First-principles data

compound & symmetry & system & method & remark & result & experiment \\
\hline
Pb$_2$TiSnO$_6$ & No. 38 & - & DFT-PBEsol & doubtful: the cell's symmetry or starting geometry may have kept it from a lower structure & directionally averaged hole effective mass (harmonic mean) 0.625 m_0 & - \\
LiBSe2 & P3m1 & +1.5% biaxial strain in the (0001) plane & DFT (LDA) & - & average volume per atom 17.6 Å^3/atom & - \\
VNi3GeSi3 & Pm & - & PET-OMat-S (machine-learned potential) & - & formation energy per atom -0.32 eV/atom & - \\
zinc-blende gallium phosphide & - & -3% biaxial strain in the (001) plane & DFT-PBE & - & average volume per atom 20.1 Å^3/atom & unstrained GaP (F-43m): volume = 20.24 Å³/atom (diffraction) \\
ε-bismuth oxide & - & - & HSE06@PBE & - & calculated VBM–CBM gap 3.32 eV & Bi2O3 (α, monoclinic, P21/c): band gap = 2.8 eV \\
Ba$_3$ZrTi$_2$O$_9$ & No. 38 & +2% biaxial strain in the (001) plane, other dimensions held & DFT-r2SCAN & - & m$_e$* 1.67 m_0 & - \\
La$_2$RuAlO$_6$ & No. 123 & - & HSE03 & - & maximum spin magnetic moment on a single atom 0.764 Bohr magnetons & - \\
InTe (indium monotelluride) & - & nanosheet & DFT-PBE & without LO-TO splitting & ω$_{max}$(Γ) 190 cm-1 & - \\
InCu$_3$O$_2$ & No. 51 & at 4 GPa & PBE+D3(BJ) & - & D(E) averaged from about 0.4 eV below to about 0.4 eV above E$_F$ 0.165 states/eV per atom & - \\
hexagonal close-packed magnesium & - & at 3 GPa & DFT-r2SCAN & doubtful & D(E) averaged from about 0.2 eV below to about 0.2 eV above E$_F$ 0.316 states/eV per atom & - \\
Zr$_2$TiSiO$_8$ & No. 119 & - & mBJ & - & directionally averaged hole effective mass (harmonic mean) 6.438 m_0 & - \\
Ge$_2$HfTiO$_6$ & No. 107 & - & HSE03 & - & calculated VBM–CBM gap 2.31 eV & - \\